Simulation summary

SCAN+rVV10 run on rhombohedral CdGd₃O in R-3m, #166 finished: calculated band gap = 0.0 eV
r²SCAN+D3(BJ) run on triclinic C₁₂H₁₀Cl₂HgN₂O₄ in P-1, #2, pressure: 0.5 GPa (remark: doubtful) finished: hole mass (harmonic mean over directions) = 1.898 m_e
PBEsol run on triclinic Au₂Pd₄Sn₃ in P-1, #2, constrained to the Au₂Ag₄Sn₃ lattice finished: density of states within about 0.2 eV of the Fermi level = 0.444 states/eV per atom
LDA run on cubic Rb₂KYF₆ finished: volume = 19 Å³ per atom
SG4 run on orthorhombic SrCuO₂ in Cmcm, #63, pressure: 20 GPa finished: density of states within about 0.2 eV of the Fermi level = 0.164 states/eV per atom
PBEsol run on orthorhombic Ca₃TiN₃ in Cmcm, #63 finished: formation energy = -1.2 eV per atom
r2SCAN run on K3BrI2 in Imm2 finished: volume = 58 Å³ per atom
PBEsol run on orthorhombic Y₂Sc₂BiSe₃ in Cmmm, #65, constrained to the Y₂Sc₂BiTe₃ lattice finished: density of states within about 0.2 eV of the Fermi level = 0.590 states/eV per atom
HSE06 run on monoclinic FeCo₄Ni₈ in C2/m, #12, pressure: 8 GPa finished: density of states within about 0.4 eV of the Fermi level = 0.335 states/eV per atom, spin polarisation near the Fermi level = -39.92 %, largest spin moment on one atom = 3.269 μB
AM05 run on tetragonal ScPt₆Bi in P4/mmm, #123 (remark: doubtful: it includes the strain energy of another functional's geometry) finished: formation energy = -0.5 eV per atom
GW (G0W0 from r²SCAN) run on Pb3SnHgSe5 in R3m finished: calculated band gap = 0.6 eV
PBEsol run on cubic PbMoF₆ in Fm-3m, #225 finished: volume = 21 Å³ per atom
revTPSS run on cubic Ni₇Al in Fm-3m, #225 finished: density of states within about 0.2 eV of the Fermi level = 1.214 states/eV per atom, spin polarisation near the Fermi level = -61.73 %, largest spin moment on one atom = 0.589 μB
MACE-MPA-0 (machine-learned potential) run on TiFe2B4 in Immm finished: lowest optical phonon at the zone centre (negative if imaginary) = 195.5 cm⁻¹
PET-OMat-S (machine-learned potential) run on scheelite-type LuVO4 in I41/a, +2.4% uniaxial strain along [100] finished: volume = 12 Å³ per atom; vs expt.: unstrained LuVO4 (I41/amd): volume 12.80 Å³/atom (298 K, diffraction)
r2SCAN run on tetragonal USb₂ in P4/nmm, #129 (remark: not the ground state) finished: density of states within about 0.2 eV of the Fermi level = 0.610 states/eV per atom, largest spin moment on one atom = 2.110 μB, energy relative to the Pnma structure = 28.83 meV/atom; vs expt.: ordered moment 1.88 μB (for U)